Calculations on SrCaNb₂O₆ (space group P4/mmm, tetragonal) with MACE-MPA-0 (machine-learned potential) yield a bulk modulus of 181 GPa. Measurements on AlP (F-43m) find a bulk modulus of 95 GPa. With SevenNet-l3i5 (machine-learned potential), we obtain for zinc-blende AlP (space group F-43m) a bulk modulus of 86 GPa. Calculations on Mg₄SnSiO₈ (space group F4̄3m, cubic) with SevenNet-0+D3(BJ) (machine-learned potential) yield a bulk modulus of 154 GPa. Measurements on TiN (Fm-3m) find a bulk modulus of 282 GPa (powder, radial X-ray diffraction in a diamond-anvil cell at 54.7 degrees). With PET-OMat-S (machine-learned potential), we obtain for zinc-blende titanium mononitride a bulk modulus of 198 GPa. With PET-MAD-S 1.6 (machine-learned potential), we obtain for InGaAlP₃ (space group P3m1, trigonal) (cell parameters taken from InGaAlAs₃) a bulk modulus of 47 GPa. Calculations on Cu₂InAlO₄ (space group P2/m, monoclinic) with MACE-MPA-0 (machine-learned potential) yield a bulk modulus of 139 GPa. With PET-OMat-S (machine-learned potential), we obtain for MnFe6Pt (space group P4/mmm) a bulk modulus of 89 GPa. With r2SCAN+rVV10, we obtain for HfAg₃ (space group Pm3̄m, cubic) (cell parameters taken from HfRh₃) a bulk modulus of 307 GPa. As measured, Te (P3121) has a bulk modulus of 23 GPa (298 K). With PET-MAD-S 1.6+D3(BJ) (machine-learned potential), we obtain for tellurium (space group P3₁21, trigonal) a bulk modulus of 22 GPa. With PET-OMAD-S (machine-learned potential), we obtain for Ga₄Al₂N₅P (space group P3m1, trigonal) a bulk modulus of 157 GPa. With MACE-MPA-0 (machine-learned potential), we obtain for NaLiSc₂Hf₄O₁₂ (space group Pm, monoclinic) a bulk modulus of 151 GPa. Experiment gives FeS2 (Pnnm) a bulk modulus of 146.5 GPa (marcasite, 298 K, DAC XRD compression). With PBEsol, we obtain for marcasite FeS2 (space group Pnnm) a bulk modulus of 174 GPa.